Calculated properties

Formula & Symmetry & Case & Theory & Result & expt. \\
\hline
CdAgScP$_2$ & P3m1, trigonal & - & BEEF-vdW & volume per atom 20 Å3/atom & - \\
Ga$_2$B$_2$P$_3$Sb & P3m1, trigonal & - & HSE06 & DOS near E$_F$ (about ±0.4 eV) 0.157 states/eV per atom & - \\
Al$_4$RuOs & P2$_1$/c, monoclinic & 2:2 superlattice & PET-MAD-S 1.6 (machine-learned potential) & modulus of rigidity (Hill average) 102.5 GPa; isotropic Young's modulus in the Voigt–Reuss–Hill (VRH) scheme 255.4 GPa; Poisson's ratio from the Hill-averaged bulk and shear moduli 0.245; longitudinal wave velocity of the polycrystalline aggregate 6.188 km s⁻¹; S-wave velocity of the polycrystalline material 3.594 km s⁻¹; Debye temperature from elastic wave velocities 493.6 K & - \\
Cs2RuI6 & Fm-3m & - & r2SCAN & magnetic moment per atom 0.2 μ_B/atom & - \\
Ni$_4$RhTi & F$\bar{4}$3m, cubic & - & PET-OMat-S (machine-learned potential) & modulus of rigidity (Hill average) 94.14 GPa; isotropic Young's modulus in the Voigt–Reuss–Hill (VRH) scheme 243.8 GPa; second-order elastic constant C$_{11}$ 316.6 GPa; second-order elastic constant C$_{12}$ 138.8 GPa; second-order elastic constant C$_{44}$ 97.80 GPa; highest Γ-point phonon frequency of the simulation cell 421.1 cm^-1 & - \\
HgCuZn$_6$Mn$_2$Zr$_2$ & R3m, rhombohedral & 2:2 superlattice & r2SCAN & DOS near E$_F$ (about ±0.4 eV) 0.571 states/eV per atom; spin polarization near E$_F$ -53.84 %; maximum spin magnetic moment on a single atom 3.683 μ_B & - \\
Ni$_4$Si & I4/m, tetragonal & - & PBEsol & formation energy -0.4 eV atom⁻¹ & - \\
MoNbTaZrS$_8$ & Cm, monoclinic & 1:1 superlattice & optPBE-vdW & DOS near E$_F$ (about ±0.4 eV) 0.541 states/eV per atom & - \\
monoclinic CoGe & - & - & r2SCAN & DOS near E$_F$ (about ±0.4 eV) 0.603 states/eV per atom & - \\
BaMg2Co & Cmcm & - & PBEsol & DOS near E$_F$ (about ±0.4 eV) 1.002 states/eV per atom; spin polarization near E$_F$ -21.46 %; maximum spin magnetic moment on a single atom 0.397 μ_B & - \\
Co$_2$IrMo & Ama2, orthorhombic & - & SevenNet-0 (machine-learned potential) & formation energy -0.2 eV atom⁻¹ & - \\
InAlCu$_2$V$_2$ & P4/nmm, tetragonal & 2:2 superlattice & OFR2 & calculated bandgap energy 0.0 eV & - \\
Pd$_3$Hf & Pm$\bar{3}$m, cubic & - & PBEsol & formation energy -0.9 eV atom⁻¹ & Pd3Hf (P63/mmc): formation enthalpy = -354 kJ/mol (powder, direct synthesis calorimetry) \\
MnCo2 & Fd-3m & - & r2SCAN & volume per atom 12 Å3/atom & - \\
Co2TiSi2 & I4/mmm & - & RPA@r2SCAN & formation energy -0.5 eV atom⁻¹ & - \\
NbNaKCl$_2$Br$_4$ & Cm, monoclinic & 1:1 superlattice & r2SCAN & DOS near E$_F$ (about ±0.4 eV) 0.787 states/eV per atom & - \\